Calculated properties

formula & space group & case & measured & theory & remark & result \\
\hline
bulk Janus 3R-MoSSe & - & +3% strain along [11$\bar{2}$0], no Poisson relaxation & - & GFN1-xTB (tight binding) & - & total energy per atom referenced to zero strain 6.877 meV atom⁻¹; uniaxial tensile stress (negative in compression) 3.785 GPa \\
W2MoTe2SSe3 & - & sheet, +0.75% biaxial strain in its plane & - & HSE06@PBE & - & theoretical smallest direct gap 1.798 eV \\
TiSiO$_{4}$ & No. 82 & (110) biaxial strain, ε = +1% & - & PBE & - & cell length a 5.608 angstrom; lattice parameter c 8.030 angstrom; ρ$_{calc}$ 1.841 g/cm^3; mean distance to the closest neighbouring atom 1.665 angstrom; distance from titanium to the closest atom in its first coordination shell 1.813 angstrom; first-shell Ti bond distance (max.) 1.813 angstrom \\
cubic LaMnO$_{3}$ & - & at a pressure of 3 GPa & LaMnO3 (Pnma) at ambient pressure: volume = 12.24 Å³/atom (diffraction) & PBE & - & volume per atom 11.7 Å^3/atom \\
ordered GeS$_{1.5}$Se$_{0.5}$ & - & two-dimensional structure & - & LDA & doubtful & VBM depth below vacuum 6.12 eV \\
RuSi & P63/mmc & started as NiAs type & RuSi (cubic): density = 8.246 g/cm³ & PBEsol & - & ρ$_{calc}$ 7.653 g/cm^3; mean distance to the closest neighbouring atom 2.415 angstrom; cell length a 3.307 angstrom; lattice parameter c 5.919 angstrom; minimum nearest-neighbour distance for Ru 2.415 angstrom \\
Pb$_{2}$HfZrO$_{6}$ & No. 123 & - & - & r²SCAN+rVV10 & doubtful & effective mass of electrons 0.28 m₀ \\
δ3-MoN & - & (0001) biaxial strain, ε = -2% & unstrained MoN (P63mc): volume = 10.01 Å³/atom (diffraction) & PET-OMat-S (machine-learned potential) & - & volume per atom 9.8 Å^3/atom \\
Hf3NbO8 & Amm2 & -1% uniaxial strain along [010] & - & PBEsol & - & cell length a 3.570 angstrom; lattice constant b 7.020 angstrom; lattice parameter c 10.19 angstrom; ρ$_{calc}$ 9.834 g/cm^3; mean distance to the closest neighbouring atom 2.046 angstrom; distance from hafnium to the closest atom in its first coordination shell 2.039 angstrom \\
InGaZnO$_{4}$ & No. 160 & -4.5% strain applied along the [0001] axis & - & LDA & - & volume per atom 11.1 Å^3/atom \\
Cd$_{3}$ZnS$_{3}$Se & No. 6 & +2.25% strain applied along the [010] axis & - & r²SCAN & - & first-shell Cd bond distance (max.) 2.665 angstrom; avg. transverse strain ε$_{T}$ -0.790 % \\
BaCuSnO$_{4}$ & No. 107 & - & - & PBEsol & - & cell length a 3.819 angstrom; lattice parameter c 13.02 angstrom; ρ$_{calc}$ 6.708 g/cm^3; mean distance to the closest neighbouring atom 2.106 angstrom; distance from oxygen to the closest atom in its first coordination shell 1.910 angstrom; first-shell O bond distance (max.) 2.140 angstrom \\
Mo6CoAg & Pm-3 & +1.6% biaxial strain in the (001) plane & - & EAM (force field) & - & total energy per atom referenced to zero strain 11.58 meV atom⁻¹; mean in-plane normal stress in the tension-positive convention 7.153 GPa \\
TiCoCu$_{2}$ & No. 99 & at a pressure of 4.5 GPa & - & PBEsol & - & D(E$_{F}$) 0.457 states/eV per atom \\
YB$_{3}$O$_{6}$ & No. 72 & (100) biaxial strain, ε = +1.2% & - & PET-OMat-S (machine-learned potential) & - & total energy per atom referenced to zero strain 3.249 meV atom⁻¹; mean in-plane normal stress in the tension-positive convention 4.233 GPa \\
HfVAlC & No. 164 & P$\bar{3}$m1 site ordering, fraction of unlike pairs = 0% & - & vdW-DF-cx & - & average DOS within approximately ±0.4 eV of the Fermi level 0.489 states/eV per atom \\
GaAl2N3 & Cm & - & - & GLLB-SC & - & effective mass of electrons 0.27 m₀ \\
NaO4I & I41/a & +2.4% uniaxial strain along [110], other dimensions held & unstrained NaO4I (I41/a): highest zone-centre phonon = 847.3 cm⁻¹ (powder, 293 K, Raman) & LDA & without LO-TO splitting & maximum zone-center phonon frequency (no LO-TO splitting) 823 cm^-1 \\
GeSiO4 & Cmmm & - & - & HSE06@PBE & - & theoretical smallest direct gap 4.630 eV \\
PtIrSi$_{2}$ & No. 31 & - & - & TPSS & doubtful: it includes the strain energy of another functional's geometry & formation energy from the elements -0.71 eV atom⁻¹ \\
Zr$_{3}$Cl$_{4}$F$_{2}$ & - & two-dimensional structure & - & PW91 & - & electron affinity χ 2.90 eV \\
Tl & P63/mmc & +1% biaxial strain in the (0001) plane & unstrained Tl (P63/mmc): volume = 28.57 Å³/atom (297 K, diffraction) & PET-OMAD-S (machine-learned potential) & - & volume per atom 28.8 Å^3/atom \\
cubic Ba$_{2}$BiSbO$_{6}$ & - & (001) biaxial strain, ε = +1.2% & - & PBE & - & theoretical smallest direct gap 2.650 eV \\
Ba$_{3}$SrZr$_{2}$O$_{8}$ & No. 38 & +1.5% strain applied along the [001] axis & - & r²SCAN & - & total energy per atom referenced to zero strain 1.766 meV atom⁻¹; uniaxial tensile stress (negative in compression) 2.421 GPa \\
ordered Mg$_{0.25}$Zn$_{0.75}$O & No. 6 & (010) biaxial strain, ε = +1.5% & - & rigid-ion Morse (force field) & - & volume per atom 12.0 Å^3/atom \\
ZrGeSi$_{2}$O$_{8}$ & No. 160 & - & - & rigid-ion Morse (force field) & - & minimum optical phonon frequency ω$_{min}$ at the Γ point (imaginary modes negative) -154.0 cm^-1 \\
ZnMnO$_{2}$ & No. 99 & - & - & PBEsol & - & average DOS within approximately ±0.2 eV of the Fermi level 0.243 states/eV per atom; mean magnitude of the group velocity on the Fermi surface 4.875 10⁵ m/s; spin polarisation of the electronic states near the Fermi level 18.91 %; maximum local spin moment 3.441 μ_B \\
Bi2Te & P4/nmm & at 1.5 GPa & - & PBE+D3(BJ) & - & volume change -3.101 % \\
InGaMgO$_{4}$ & No. 160 & (0001) biaxial strain, ε = +3% & - & PBEsol & - & volume per atom 12.1 Å^3/atom \\
Ga$_{4}$Al$_{2}$P$_{5}$As & No. 25 & -1.5% strain applied along the [010] axis & - & PBE0@PBE & - & theoretical smallest direct gap 2.792 eV \\
MnP-type FeP & Pnma & - & a = 5.197, b = 3.099, c = 5.794 Å (orthorhombic MnP-type, 300 K, Pnma setting, diffraction, on the paper's own axes), density = 6.07 g/cm³ (orthorhombic) & PBE & - & cell length a 5.160 angstrom; lattice constant b 3.049 angstrom; lattice parameter c 5.772 angstrom; ρ$_{calc}$ 6.350 g/cm^3; mean distance to the closest neighbouring atom 2.228 angstrom \\
HgZn$_{2}$SeTe$_{2}$ & No. 156 & (10$\bar{1}$0) biaxial strain, ε = +1.5% & - & Stillinger-Weber (force field) & - & total energy per atom referenced to zero strain 3.262 meV atom⁻¹; mean in-plane normal stress in the tension-positive convention 1.243 GPa \\